r²SCAN run on Sr6Al4AsP7 (P1) finished: avg. distance from As to its 2 NNs = 2.514 angstrom
LDA run on CuP (Cmcm), on the lattice of RuP (remark: doubtful) finished: ⟨v_F⟩ = 6.943 10⁵ m/s
optB86b-vdW run on TiWAlC (P-3m1) finished: density of states N(E) averaged over approximately E_F ± 0.2 eV = 0.351 states/eV per atom
HSE06 run on KNa2BiO4 (I-42m) finished: mean atomic volume = 17.3 Å^3/atom
PBEsol+DMFT run on gamma′-tetranickel nitride, +2.4% biaxial strain in the (001) plane, other dimensions held finished: calculated band-gap energy = 0.00 eV
HSE06 run on Al2PBi (I-42d) (remark: doubtful: it includes the strain energy of another functional's geometry) finished: ΔE_f = -0.33 eV per atom
LAK run on Pb5SSeTe3 (R3m) finished: calculated E_g^dir = 1.304 eV
WC run on ZrTa3Al2 (Fmm2), on the lattice of ZrTa3Ga2 finished: density of states N(E) averaged over approximately E_F ± 0.2 eV = 0.481 states/eV per atom
r2SCAN-L run on BaSrMoWO8 (I-4m2) finished: electron effective mass = 1.37 m_e
LAK run on B19 VPt, +1.5% uniaxial strain along [001] finished: mean atomic volume = 14.5 Å^3/atom; vs observed: unstrained VPt (P4/mmm): volume 14.08 Å³/atom (diffraction)
LDA run on BiSbO4 (bismuth antimonate) (Cm) (remark: doubtful) finished: harmonic average of the effective mass of holes over crystal directions = 1.250 m_e
r2SCAN+SOC run on Nb2Si (I4/mcm) finished: density of states N(E) averaged over approximately E_F ± 0.2 eV = 0.626 states/eV per atom
r²SCAN run on InAuCu2Sn8 (I4/mmm) (remark: without LO-TO splitting) finished: ω_max(Γ) = 151 cm⁻¹
PBEsol run on Cs2Ag2ThS4 (C2/m) finished: Debye temperature derived from elastic moduli = 200.4 K
GW (G0W0@HSE06) run on chalcopyrite ZnSnAs2 (I-42d), +0.5% biaxial strain in the (001) plane finished: calculated band-gap energy = 0.71 eV; vs observed: unstrained ZnSnAs2 (chalcopyrite, I-42d): band gap 0.73 eV (at Γ)
SevenNet-l3i5+D3(BJ) (machine-learned potential) run on SrNbNO2 (I4cm), +1% uniaxial strain along [110] (remark: without LO-TO splitting) finished: ω_max(Γ) = 891 cm⁻¹